* Ir-Ni compound Ir₈Ni [No. 139], +1.5% uniaxial strain along [100]: HSE06 mean atomic volume 13.8 Å3/atom
* Pd-Au-Ag-Sn compound Pd₂AuAgSn₄ [No. 164], +1.5% uniaxial strain along [0001]: PBEsol mean atomic volume 21.1 Å3/atom
* Ti-Rh-Al compound TiRh₂Al₅ [No. 8]: r2SCAN mean atomic volume 14.8 Å3/atom
* Mn₆S₄SeTe [No. 8], +1.5% uniaxial strain along [001]: r2SCAN (remark: not the ground state) mean atomic volume 24.6 Å3/atom
* LiTaO₃ (lithium tantalum oxide) [No. 62]: PBEsol mean atomic volume 10.2 Å3/atom; vs experiment: LiTaO3 (R3c): volume = 10.56 Å³/atom (diffraction)
* RuCu₂O₂F₄ [No. 12]: SevenNet-0 (machine-learned potential) mean atomic volume 14.1 Å3/atom
* N-Nb₂O₅ [No. 12], +1.5% biaxial strain in the (100) plane: r²SCAN+rVV10 mean atomic volume 14.3 Å3/atom; vs experiment: unstrained Nb2O5 (C2/c): volume = 11.91 Å³/atom (diffraction)
* ordered Ta₀.₅Nb₀.₅N [No. 44], +2.4% biaxial strain in the (001) plane: PBEsol mean atomic volume 11.0 Å3/atom
* cubic Rb₂KYF₆: PBEsol mean atomic volume 20.1 Å3/atom
* Ni-Cu compound Ni₅Cu₇ [No. 156], at 1.5 GPa: r2SCAN mean atomic volume 11.0 Å3/atom
* SnSTe [P3m1]: rev-vdW-DF2 mean atomic volume 27.1 Å3/atom
* InRuGa [Cmcm]: PBEsol mean atomic volume 16.1 Å3/atom
* Ru2Co2Ni3 [Cmmm]: SevenNet-0 (machine-learned potential) mean atomic volume 12.0 Å3/atom
* Sr₄Sc₂C (strontium scandium carbide) [No. 141], at 1.5 GPa: r2SCAN mean atomic volume 34.6 Å3/atom
* Pb₄CdS₃Se₂ [No. 139], +2.4% uniaxial strain along [001]: r2SCAN mean atomic volume 27.5 Å3/atom
* Zr-Ti-Sn-Pb compound Zr₃Ti₃Sn₂Pb [No. 189]: HISS+SOC mean atomic volume 20.7 Å3/atom
* InAl3BP5 [Cm]: r2SCAN mean atomic volume 19.4 Å3/atom
* Cu₂GeP₂ [No. 122]: PBEsol mean atomic volume 16.1 Å3/atom
* Hf₂CSb [No. 194]: SevenNet-0 (machine-learned potential) mean atomic volume 17.5 Å3/atom
* CoAg3Ti3Al [C222]: MACE-MPA-0 (machine-learned potential) (remark: doubtful: it relaxed to a cell whose proportions differ from the given one's by over 8%) mean atomic volume 16.1 Å3/atom
* GeSi₅ [No. 164], +1% uniaxial strain along [0001]: Tersoff (force field) mean atomic volume 20.6 Å3/atom
* TbPtC2 [Amm2], -2% uniaxial strain along [100]: PET-OMat-S (machine-learned potential) mean atomic volume 13.7 Å3/atom
* Ag2HgSiSe2Te2 [Pm], -1.2% uniaxial strain along [001]: PBEsol mean atomic volume 27.6 Å3/atom
* Pb3SnSe3Te [Amm2]: N12 mean atomic volume 29.9 Å3/atom